crystal  space group  case  functional  remark  result  lab value
CaMgWMoO8  I-4  -  DFT (PBE)  doubtful  hole effective mass mh* harmonically averaged over directions 2.068 mₑ  -
NiMoSi  F-43m, #216  (110) face, 9.8 Å thin film  DFT (PBEsol)  -  average nearest-neighbor distance 2.356 Å; height difference between the highest and lowest nuclei in the film 7.912 Å; shortest interatomic distance 2.316 Å  -
fcc Pd  -  (111) face, 15.9 Å thin film  DFT (r2SCAN)  -  average DOS within approximately ±0.2 eV of the Fermi level 2.051 states/eV per atom  -
TiZrPb2O6  Amm2, #38  (010) face, 4.0 Å thin film  DFT (PBE)  -  surface energy 0.88 J/m²  -
Sn2Cu2La  P4/nmm, #129  Sb_Sn defect (5-fold site), 12.5% Sb doping  DFT (PBEsol)  -  average DOS within approximately ±0.4 eV of the Fermi level 0.320 states/eV per atom  -
Ti2SSe2Te  P3m1, #156  Sb_Ti defect (next to 3 Se and 3 Te), 1 out of 8  rev-vdW-DF2  -  average DOS within approximately ±0.4 eV of the Fermi level 0.580 states/eV per atom  -
ScCoSn  Fmmm  (110) surface, 9.1 Å film  DFT (PBE)  -  computed energy gap 0.00 eV  -
Cs2O  R-3m, #166  (11-20) face, 6.4 Å thin film  DFT (PBE)  doubtful  shortest interatomic distance 2.552 Å  -
2H-MoTe2  P6_3/mmc, #194  nanosheet, layer count 4  DFT (LDA)  -  E_vac − E_CBM 4.25 eV  MoTe2 (P63/mmc): electron affinity = 4.14 eV (film, 5.6 nm, UPS valence edge combined with the Tauc gap)
PtS2  P-3m1, #164  nanosheet, 1L nanosheet  LDA+SOC  -  valence band maximum below the vacuum level 6.48 eV  -
FeNi2Co  P4/mmm, #123  -  DFT (PBE)  -  average DOS within approximately ±0.4 eV of the Fermi level 0.814 states/eV per atom; degree of spin polarisation around EF -52.89 %; Hill shear modulus 99.54 GPa; E_Hill 255.6 GPa; highest Γ-point phonon frequency of the simulation cell 271.6 cm-1; maximum local spin moment 2.772 μ_B  -
Ta2O5  Cmmm  (010) surface, 13.0 Å film  DFT (PBEsol)  -  average nearest-neighbor distance 1.929 Å; height difference between the highest and lowest nuclei in the film 11.02 Å; shortest interatomic distance 1.881 Å  -